DFT results

* gallium(III) nitride, sodium-for-gallium substitution (NaGa), charge +1, spin 3/2, about C3v symmetry, nucleus: Ga with 4 N at 1.94 to 2.01 Å, 4.95 Å from the atom with the most spin: PBEsol on HSE06 geometries ⁶⁹Ga quadrupole coupling constant 11.4 MHz, atomic spin population (Voronoi partitioning) -0.001 electrons
* a-In-Zn-O (cation ratio In:Zn = 5:1), In atom (bonded to 5 O at 2.08 to 2.24 Å) (the higher in coupling of 2 such), defect-free, quenched sample 2: r²SCAN (remark: such values missed their lab check, which had only other elements; a learned potential made the glass) indium-115 quadrupolar coupling C_Q 287 MHz, electric-field-gradient (EFG) asymmetry η 0.52
* thermal ALD of PtSi on Si-terminated PtSi(011) (axes b < a < c) from Pt(MeCp)(CH3)3, then Si2H6, doses: 10 Pa for 2 s then 100 Pa for 10 s, with 5 s purges: a mean-field microkinetic model on r2SCAN+rVV10//rev-vdW-DF2 (worse than guessing on published processes) (remark: this model missed its lab check; growth from the precursor alone may be false; the model has no sink for the precursor's carbon, so any that stays limits growth; saturation is unsure, as dense layers rebuild the surface; no growth of PtSi, with solid C favoured; that may be false, as this functional puts deposition too far uphill; not yet steady) net Pt atom uptake per ALD cycle at 400 °C 0.00 atoms/nm², net Si atom uptake per ALD cycle at 400 °C 0.00 atoms/nm²
* the aqueous cleavage of the Si-Si bond of SiH2(OH)-SiH(SiH3)2 (a cluster model of silicon) by water, 3 further explicit waters, in pure water, direct path with no adduct: DLPNO-CCSD(T)/CBS//B3LYP-D4 plus ωB97M-V/SMD solvation (remark: this method missed its lab check; the change with temperature is unreliable) log10(k_Eyring/s⁻¹) per bond at 80 °C in pure water -2.6, log10(k_Eyring/s⁻¹) per bond at 160 °C in pure water -1.3
* the aqueous equilibrium [PtCl4(OH)2]²⁻ + Cl⁻ + H⁺ ⇌ [PtCl5(OH)]²⁻ + H2O: LC-ωPBE-D3(BJ)/SMD//B3LYP-D4 with no outer waters and a literature proton hydration energy (remark: not checked against measurements, and ωB97M-V/SMD's mean absolute error on binding constants is 8.1 log units) decadic logarithm of Keq at 25 °C 14.4
* gas-phase reaction SiH2I2 + CH3OH → SiH2IOCH3 + HI: CCSD(T)//ωB97X-D3(BJ) (remark: the same calculation in ωB97M-V missed its lab check on activation energies; a lower saddle may exist; its basis overbinds saddles with such heavy atoms, so the barrier is probably too low) activation enthalpy ΔH‡ at 298 K for the singlet pathway from isolated reactants 47.9 kJ/mol
* the reaction SiClN(CH3)2* → N(CH3)2* + SiCl* on Si-terminated C49-TiSi2(021) (axes a < c < b): optB88-vdW//rev-vdW-DF2 (remark: not checked against measurements) ΔE of reaction with adsorbates at infinite separation -0.34 eV
* Ti6O (space group P-31c, #163): rev-vdW-DF2 volume per atom 15.1 Å^3/atom [expt.: volume 15.49 Å³/atom (diffraction)]
* gaseous AsH2AsH: ωB97M-V//ωB97X-D3(BJ) (remark: not checked against measurements) adiabatic ionization potential 8.20 eV
* bare Rh(111) surface, surface Rh atom (bonded to 9 Rh, and to C and Al of the adsorbate; 0.2 Å above the adsorbate-free surface's top heavy atom; one of 2 alike) beside intact adsorbed AlHMe2, coverage 1.01 per nm²: RPBE ΔSCF on r2SCAN+rVV10 geometries (remark: its lab check passed, but had no case like this; at best metastable, as a reacted form is lower) Rh 3d5/2 BE (vs. EF, one-point calibration to experiment) 307.16 eV, binding energy offset of the rhodium 3d5/2 photoemission peak from the substrate's own peak -0.06 eV
* bcc Ta(110)–hcp Ru(0001) contact, listed from the bottom up, matched at 9:11 surface cells, strained by up to 0.1%, each crystal's close-packed rows turned from the last one's by 5°: PBEsol + Landauer transport (remark: the same calculation in r2SCAN missed its lab check; an idealized interface) RA 0.729 fΩ m², average probability that an electron coming from the lower Ta is reflected 56.6 %, average electron reflection coefficient, incident from the top Ru 54.7 %, Landauer–Büttiker conductance per unit area 0.7628 ×10¹⁵ S/m²
* non-crystalline Si3N4 with 4.3 surface NH2 and 4.3 surface NH per square nanometer, reaction N-H* + Hf(NMe2)4 → N-Hf(NMe2)3* + HNMe2 (Hf(NMe2)4 = tetrakis(dimethylamido)hafnium) at a full inhibitor layer of HCOOH (bound by HCOOH + NH2* → CHO2* + NH3; 4.3 per nm²), less one molecule per cell,, 1.16 nm² cell: rev-vdW-DF2//r2SCAN+rVV10 (remark: not checked against measurements; its edge-sharing tetrahedra may be unusually reactive; one patch of a glass that a learned potential made; other bonds change too; the separated products may be too high; the slab has a lower form) reaction energy to the fully separated products, referenced to the separated reactants -1.55 eV
* titanium mononitride, platinum-for-titanium substitution paired with a vacancy on the titanium sublattice (PtTi–VTi), in the lowest form on its migration path: PBEsol (remark: not checked against measurements) lowest principal value of the force dipole tensor (positive when it dilates the crystal) 5.6 eV, P2, elastic dipole tensor eigenvalue with P1 ≤ P2 ≤ P3 (positive for expansion) 9.5 eV, maximum eigenvalue of the elastic dipole tensor Pij (positive = expansive) 11.7 eV
* hydroxylated monoclinic ZrO2(-111) with 4.5 bridging OH nm⁻², reaction [C6H6N]* + MoCl5 → Cl* + [C6H6N]MoCl4 at a full inhibitor layer of aniline (bound by aniline + OH* → C6H6N* + H2O; 2.3 per nm²), less one molecule per cell,, 1.33 nm² cell: rev-vdW-DF2//r2SCAN+rVV10 (remark: not checked against measurements; in the adsorbed product the ligand only bridges to the surface; other bonds change too) reaction energy from the separated reactants to the adsorbed products -1.74 eV
* a-Si2N2O (1.7 NH2 nm⁻², 3.4 OH nm⁻², 3.4 NH nm⁻²), etch step (*NH)2(*O)Si(OH) + HF(g) → (*NH)2SiF(OH) + *OH (HF breaking the Si-O back bond, with a neighbouring group of the surface as the proton's relay), at the Si that starts bonded to O at 1.62, O at 1.66, N at 1.70 and N at 1.73 Å, whose 1.66 Å bond breaks, 1.18 nm² cell: HSE06-D3(BJ)//r2SCAN+rVV10 (remark: its edge-sharing tetrahedra may be unusually reactive; one patch of a glass that a learned potential made; one site of one small amorphous model; the surface is metastable, as it has a lower form) calculated band gap of the thin slab with adsorbed products, including surface states 5.21 eV
* a-In-Ga-O (cation ratio In:Ga = 3:1), O vacancy (charge +1; the missing O was bonded to 4 In; nearest metals In at 2.0 Å, In at 2.3 Å, In at 2.6 Å, In at 3.4 Å and In at 3.9 Å): HSE06 on r2SCAN geometries (remark: not checked against measurements; a learned potential made the glass; it may ionize in a larger cell; this form is never the stable one in HSE06) rms EPR linewidth ΔB_rms (whole pattern, In, Ga and H hyperfine structure) 232.4 mT, standard deviation of the full EPR spectrum due to In, Ga and H hyperfine splittings excluding the largest-contributing nucleus 67.7 mT, spin PR (fraction of the ~180-atom supercell) 0.050
* AlI3* on Al/Rh-terminated RhAl(110): rev-vdW-DF2 (remark: some starts fell apart, so it may be short-lived) nearest surface Rh distance from adsorbate Al 2.36 angstrom, shortest aluminum-aluminum bond from adsorbate to surface 3.06 angstrom, nearest surface Rh distance from adsorbate I 2.79 angstrom, length of the longest Al-I bond within the adsorbed species 2.81 angstrom
* splitting of surface-bound SiH3OC(CH3)(CHC(CH3)(O)) into acac* and SiH3* on the Ni/Si-terminated (111) facet of NiSi, acac: acetylacetonate: rev-vdW-DF2 d(O–Si) at the transition state for the bond being cleaved 2.18 angstrom, magnitude of the TS imaginary frequency with the slab atoms held fixed 440 1/cm, net Bader charge on the adsorbate in the activated complex -1.91 e, change in forward activation energy on including zero-point energy -0.06 eV
* O vacancy near the amorphous HfO2/amorphous InGa3Zn2O8 interface, 1.0 Å into the amorphous HfO2 from interface 1, total charge 0, reaction: the O vacancy + H2 → 2 H on its cations: r2SCAN+rVV10 (remark: one path at one site in one model; the H2 is bound to the site; the reactants have a lower arrangement; not checked against measurements) forward activation energy 0.05 eV, energy of reaction (final minus initial state) -1.50 eV
* bare monoclinic-phase HfO2 (-111) substrate, surface O atom (bonded to H and 2 Hf; 0.1 Å above the adsorbate-free surface's top heavy atom) beside reacted acetic acid (split into C2H3O2 (on Hf) and H (on O)), coverage 0.76 per nm²: r2SCAN ΔSCF on r2SCAN+rVV10 geometries (remark: its lab check passed, but had no case like this; other products may be lower) O 1s binding energy (referenced to the vacuum level of the adsorbate-free surface, calibrated to one measured line) 537.23 eV, binding energy offset of the oxygen 1s photoemission peak from the substrate's own peak 1.75 eV, initial-state component of the O 1s binding energy shift with respect to the substrate line 0.52 eV, relaxation contribution to the O 1s chemical shift with respect to the substrate peak 1.23 eV
* wurtzite GaN with Ca on 12.5% of the cation sites and Hf on 12.5% of the cation sites, stress-free, one quasi-random Ga36Ca6Hf6N48 cell: LDA (remark: not checked against measurements) basal-plane static dielectric constant at fixed strain 10.98, clamped static relative permittivity along the c axis 12.97
* clean Si(100)-p(2×2) with buckled dimers, one impact of a neutral 15 eV Ar atom, incident along the normal, on a line that passes 1.79 Å from Si at the top and 0.84 Å from Si 1.4 Å below the top, slab at 0 K, at the moment of the greatest force on the projectile: r²SCAN (remark: not checked against measurements; one trajectory, not a mean) potential energy V (zero for the slab at rest with the projectile far away) 5.70 eV
* carbon (space group Fd-3m, #227), substitutional sodium (NaC), charge +1, 2 unpaired electrons, no free-carrier scattering, 1e20 defects/cm³: r2SCAN + T-matrix and Boltzmann transport (remark: this method missed its lab check on dopants that give free carriers; leaves out scattering by the defect's spin or reorientation; rough, as its spin state depends on the k-points) average phonon-defect scattering rate at 4 THz 3.6 ns⁻¹, average phonon-defect scattering rate at 6 THz 770 ns⁻¹, average phonon-defect scattering rate at 8 THz 50 ns⁻¹, average phonon-defect scattering rate at 12 THz 61 ns⁻¹, average phonon-defect scattering rate at 16 THz 140 ns⁻¹, average phonon-defect scattering rate at 24 THz 130 ns⁻¹
* gaseous IrCl4, name: iridium tetrachloride: ωB97M-V//ωB97X-D3(BJ) cation relaxation energy (E_relaxed − E_neutral geometry) -1.49 eV, ΔE for anion relaxation from the neutral equilibrium structure -0.14 eV
* gas-phase dissociative electron attachment e⁻ + SeMe(SMe) → Se(SMe) + CH3⁻: B2GP-PLYP-D3(BJ)//ωB97X-D3(BJ) (remark: not checked against measurements) thermodynamic energy threshold E_thr at 0 K 2.26 eV
* a-InGaZnO (In:Ga:Zn = 1:3:2), Zn atom (bonded to 4 O; 3.45 Å from the defect) at interstitial H (charge -1; as a hydroxyl; nearest metals Zn at 2.5 Å, In at 2.7 Å, Ga at 2.8 Å, In at 2.8 Å and In at 3.0 Å): HSE06 on r2SCAN geometries (remark: such values missed their lab check; a learned potential made the glass; metals trap two of the electrons, and in HSE06 such forms are almost never as stable as charge +1; includes a lasting rearrangement of the glass) ⁶⁷Zn quadrupole coupling constant (C_Q) -31.1 MHz
* gaseous Mo(PH3)⁻, sextet, anion of: (phosphine)molybdenum: r2SCAN-D4//ωB97X-D3(BJ) (remark: the ion is at best metastable) electronic energy of the octet relative to the sextet 0.19 eV
* the gas-phase dissociative electron attachment e⁻ + MgF(OH) → MgF⁻ + OH: CCSD(T)//ωB97X-D3(BJ) (remark: not checked against measurements) thermodynamic energy threshold E_thr at 0 K 3.33 eV
* slab model of the monoclinic Hf0.5Zr0.5O2 (100) surface (P21/c, free-standing, 7 cation layers), Hf and Zr in alternate planes, bare: one-shot HSE06 on r2SCAN+rVV10 orbitals and geometries (remark: not checked against measurements) surface energy per unit area (mean of both faces) 1.94 J/m^2, energy measured from that of the bulk P21/c monoclinic structure 473.6 meV per cation
* Cu adatom on freestanding 1T-PtSe2 (monolayer) with an isolated Pt vacancy: RPBE on r2SCAN+rVV10 geometries (remark: not checked against measurements; may not be converged; a trap on the path costs more to leave; from below, a trap on the path costs more to leave; leaving the opening costs more) bottom-to-top penetration barrier (Eb) from the as-landed adsorbed state 0.90 eV
* h-BN (space group P63/mmc), Fe on B's site: HSE06 (remark: less sure for a partly filled d or f shell; the host's gap may be too narrow; this method missed its lab check) (+/0) thermodynamic transition level above the valence band edge 0.69 eV, (+/0) thermodynamic transition level below the conduction band edge 4.83 eV, (0/−) thermodynamic transition level above the valence band edge 3.68 eV, (0/−) thermodynamic transition level below the conduction band edge 1.83 eV
* CF2CCl⁻ formation by electron attachment to gas-phase C2F3Cl with loss of a neutral fluorine atom, parent molecule: chlorotrifluoroethylene: r2SCAN-D4//ωB97X-D3(BJ) (remark: not checked against measurements) thermodynamic energy threshold E_thr at 0 K 2.70 eV